Calculated properties

When tetragonal Cr₂TeO₆ (P4₂/mnm) is calculated with r²SCAN+rVV10, the largest spin moment on one atom is 2.558 μB. Experiment gives it an ordered moment of 2.45 μB (for Cr, 4.2 K).
When the (001) facet of orthorhombic Al₂VO₅ (Cmcm) (9.6 Å thick film) is calculated with DFT (PBEsol), the largest spin moment on one atom is 0.748 μB.
We ran DFT (PBEsol) on the (110) surface of SrCuMnSe3 (Cmcm) (3.7 Å film) and found that its largest spin moment on one atom is 3.732 μB.
We ran r²SCAN+SOC on monoclinic KCrO₂ (potassium chromite) (C2/m) and found that its largest spin moment on one atom is 2.835 μB and its largest orbital moment on one atom, in size is 0.026 μB.
When a P atom occupying a N lattice site (PN) (site 1 of 3) in rhombohedral Hf₃Cr₂C₂N₃ (R3m) (1-in-12 replacement) is calculated with HSE06 hybrid DFT, the largest spin moment on one atom is 2.611 μB.
We ran r²SCAN+D3(BJ) on vesignieite (BaH₂Cu₃V₂O₁₀) (C2/m) (remark: not the ground state) and found that its largest spin moment on one atom is 0.714 μB.
When the (112̄0) facet of trigonal BaVRuO₆ (P312) (10.2 Å thick film) is calculated with HSE12 (remark: not the ground state), the largest spin moment on one atom is 1.249 μB.
When a Ge atom occupying a Cu lattice site (GeCu) in delafossite YCuO₂ (R3̄m) (1-in-7 replacement) is calculated with HSE06 hybrid DFT (remark: doubtful: the result may have an error that comes from the set-up or the analysis), the largest spin moment on one atom is 0.089 μB.
We ran HSE06 hybrid DFT on cubic Sr₂TiCrO₆ (Fm3̄m) and found that its largest spin moment on one atom is 1.928 μB.
When a Re atom occupying a Ta lattice site (ReTa) in trigonal Ba₃SrTa₂O₉ (P3̄m1) (1-in-4 replacement) is calculated with r2SCAN meta-GGA (remark: doubtful), the largest spin moment on one atom is 0.993 μB.
When rhombohedral Mn₃WO₆ (R3) is calculated with r²SCAN+rVV10, the largest spin moment on one atom is 4.313 μB. Measurements on Mn3WO6 (R3) find an ordered moment of 4.4 μB (Ni3TeO6-type, for Mn, 5 K, neutron powder diffraction).
We ran DFT (PBEsol) on the (110) facet of monoclinic UTi₂O₆ (C2/m) (3.4 Å thick film) and found that its largest spin moment on one atom is 1.408 μB.